First-principles data

Calculations on Mo5B3 (space group I4/mcm) with r²SCAN yield a Mo-projected mean phonon frequency of 203 cm^-1 and a B-projected mean phonon frequency of 507 cm^-1.

With r²SCAN, we obtain for CuMg3Sn2S8 (space group Imm2) a Cu-projected mean phonon frequency of 119 cm^-1, a Mg-projected mean phonon frequency of 241 cm^-1, a Sn-projected mean phonon frequency of 128 cm^-1 and a S-projected mean phonon frequency of 236 cm^-1.

Calculations on Y2MnPdO6 (space group P21/c) with r²SCAN+U yield an Y-projected mean phonon frequency of 174 cm^-1, a Mn-projected mean phonon frequency of 332 cm^-1, a Pd-projected mean phonon frequency of 183 cm^-1 and an O-projected mean phonon frequency of 403 cm^-1.

With r²SCAN+rVV10, we obtain for MnC10O2N8H8 (space group P-1) a Mn-projected mean phonon frequency of 178 cm^-1, a C-projected mean phonon frequency of 840 cm^-1, an O-projected mean phonon frequency of 465 cm^-1, a N-projected mean phonon frequency of 648 cm^-1 and a H-projected mean phonon frequency of 1635 cm^-1.

With r²SCAN, we obtain for Fe5Co3 (space group Im-3m) a Fe-projected mean phonon frequency of 239 cm^-1 and a Co-projected mean phonon frequency of 232 cm^-1.

With r²SCAN+rVV10, we obtain for Pd(AsF6)2 (space group P-1) a Pd-projected mean phonon frequency of 156 cm^-1, an As-projected mean phonon frequency of 344 cm^-1 and a F-projected mean phonon frequency of 359 cm^-1.

With r²SCAN, we obtain for Ba2Ho(BO3)2Cl (space group P21/m) a Ba-projected mean phonon frequency of 96 cm^-1, a Ho-projected mean phonon frequency of 144 cm^-1, a B-projected mean phonon frequency of 901 cm^-1, an O-projected mean phonon frequency of 464 cm^-1 and a Cl-projected mean phonon frequency of 125 cm^-1.

Calculations on LaAuSn (space group P63mc) with r²SCAN yield a La-projected mean phonon frequency of 100 cm^-1, an Au-projected mean phonon frequency of 66 cm^-1 and a Sn-projected mean phonon frequency of 120 cm^-1.

With r²SCAN+U, we obtain for NiFe2(PO4)3 (space group R-3c) a phonon band centre of 461 cm^-1, a ΘD from the first moment of the phonon DOS of 883 K, a max. phononic bandgap width of 307 cm^-1, a vibrational energy at 0 K of 85.6 meV/atom and a cv at 298 K of 0.668 kJ/(kg K).

With r²SCAN, we obtain for EuHfS3 (space group Pnma) a phonon band centre of 178 cm^-1, a ΘD from the first moment of the phonon DOS of 341 K, a max. phononic bandgap width of 29 cm^-1, a vibrational energy at 0 K of 33.0 meV/atom and a cv at 298 K of 0.271 kJ/(kg K).

Calculations on BeGaAlSe4 (space group I-4) with r²SCAN yield a Be-projected mean phonon frequency of 449 cm^-1, a Ga-projected mean phonon frequency of 178 cm^-1, an Al-projected mean phonon frequency of 313 cm^-1 and a Se-projected mean phonon frequency of 155 cm^-1.

Calculations on TlBiPo2 (space group R-3m) with r²SCAN+rVV10 yield a Tl-projected mean phonon frequency of 44 cm^-1, a Bi-projected mean phonon frequency of 61 cm^-1 and a Po-projected mean phonon frequency of 65 cm^-1.

Calculations on Sr2RhO4 (space group I41/acd) with r²SCAN yield a phonon band centre of 281 cm^-1, a ΘD from the first moment of the phonon DOS of 540 K, a max. phononic bandgap width of 24 cm^-1, a vibrational energy at 0 K of 52.3 meV/atom and a cv at 298 K of 0.427 kJ/(kg K). In the lab, it shows a Debye temperature of 440 K (roughly, from the low-temperature heat capacity, on a single crystal).

Calculations on Sr4PdO6 (space group R-3c) with r²SCAN yield a Sr-projected mean phonon frequency of 146 cm^-1, a Pd-projected mean phonon frequency of 253 cm^-1 and an O-projected mean phonon frequency of 373 cm^-1.

With r²SCAN+rVV10, we obtain for ThTe2I2 (space group C2/m) a Th-projected mean phonon frequency of 97 cm^-1, a Te-projected mean phonon frequency of 95 cm^-1 and an I-projected mean phonon frequency of 81 cm^-1.

With r²SCAN, we obtain for ScRhSi (space group Pnma) a Sc-projected mean phonon frequency of 206 cm^-1, a Rh-projected mean phonon frequency of 159 cm^-1 and a Si-projected mean phonon frequency of 314 cm^-1.

Calculations on CaBi2O6 (space group P-31m) with r²SCAN yield a Ca-projected mean phonon frequency of 191 cm^-1, a Bi-projected mean phonon frequency of 152 cm^-1 and an O-projected mean phonon frequency of 406 cm^-1.

With r²SCAN, we obtain for Ti2B3 (space group Cmcm) a Ti-projected mean phonon frequency of 304 cm^-1 and a B-projected mean phonon frequency of 637 cm^-1.

Calculations on La4MnOS6 (space group P63mc) with r²SCAN yield a La-projected mean phonon frequency of 110 cm^-1, a Mn-projected mean phonon frequency of 130 cm^-1, an O-projected mean phonon frequency of 350 cm^-1 and a S-projected mean phonon frequency of 208 cm^-1.

With r²SCAN+rVV10, we obtain for Rb2Ba6Sb5HO (space group I4/mcm) a Rb-projected mean phonon frequency of 66 cm^-1, a Ba-projected mean phonon frequency of 81 cm^-1, a Sb-projected mean phonon frequency of 88 cm^-1, an O-projected mean phonon frequency of 280 cm^-1 and a H-projected mean phonon frequency of 594 cm^-1.

Calculations on famatinite-type Cu3SbSe4 with r²SCAN yield a Cu-projected mean phonon frequency of 122 cm^-1, a Sb-projected mean phonon frequency of 129 cm^-1 and a Se-projected mean phonon frequency of 145 cm^-1.

With r²SCAN, we obtain for CaBi2Ta2O9 (space group Cmc21) a Ca-projected mean phonon frequency of 219 cm^-1, a Bi-projected mean phonon frequency of 101 cm^-1, a Ta-projected mean phonon frequency of 181 cm^-1 and an O-projected mean phonon frequency of 416 cm^-1.

Calculations on AgBiSCl2 (space group Cmcm) with r²SCAN yield an Ag-projected mean phonon frequency of 68 cm^-1, a Bi-projected mean phonon frequency of 73 cm^-1, a S-projected mean phonon frequency of 250 cm^-1 and a Cl-projected mean phonon frequency of 142 cm^-1.

With r²SCAN+rVV10, we obtain for ZnIn2Te2Se2 (space group P1) a Zn-projected mean phonon frequency of 138 cm^-1, an In-projected mean phonon frequency of 121 cm^-1, a Te-projected mean phonon frequency of 108 cm^-1 and a Se-projected mean phonon frequency of 142 cm^-1.

Calculations on Tl2SnF6 (space group P-3m1) with r²SCAN yield a Tl-projected mean phonon frequency of 42 cm^-1, a Sn-projected mean phonon frequency of 211 cm^-1 and a F-projected mean phonon frequency of 261 cm^-1.

Calculations on Cd3BeSe4 (space group P-43m) with r²SCAN+rVV10 yield a Cd-projected mean phonon frequency of 102 cm^-1, a Be-projected mean phonon frequency of 409 cm^-1 and a Se-projected mean phonon frequency of 153 cm^-1.

With r²SCAN, we obtain for KTeOF3 (space group P42/n) a K-projected mean phonon frequency of 124 cm^-1, a Te-projected mean phonon frequency of 186 cm^-1, an O-projected mean phonon frequency of 462 cm^-1 and a F-projected mean phonon frequency of 245 cm^-1.

With r²SCAN+rVV10, we obtain for C6H2NF5 (space group Cc) a C-projected mean phonon frequency of 922 cm^-1, a H-projected mean phonon frequency of 1714 cm^-1, a N-projected mean phonon frequency of 630 cm^-1 and a F-projected mean phonon frequency of 360 cm^-1.

Calculations on BaMg2Si2 (space group I4/mmm) with r²SCAN yield a Ba-projected mean phonon frequency of 85 cm^-1, a Mg-projected mean phonon frequency of 222 cm^-1 and a Si-projected mean phonon frequency of 229 cm^-1.

Calculations on GaSbO4 (space group Cmmm) with r²SCAN yield a Ga-projected mean phonon frequency of 229 cm^-1, a Sb-projected mean phonon frequency of 246 cm^-1 and an O-projected mean phonon frequency of 492 cm^-1.

With r²SCAN+rVV10, we obtain for Mn3Sb4(N2H4)2(OH)2S8 (space group P-1) a Mn-projected mean phonon frequency of 157 cm^-1, a Sb-projected mean phonon frequency of 115 cm^-1, an O-projected mean phonon frequency of 394 cm^-1, a N-projected mean phonon frequency of 625 cm^-1, a H-projected mean phonon frequency of 1737 cm^-1 and a S-projected mean phonon frequency of 216 cm^-1.

Calculations on BiSbTe3 (space group P21/m) with r²SCAN+rVV10 yield a Bi-projected mean phonon frequency of 67 cm^-1, a Sb-projected mean phonon frequency of 89 cm^-1 and a Te-projected mean phonon frequency of 86 cm^-1.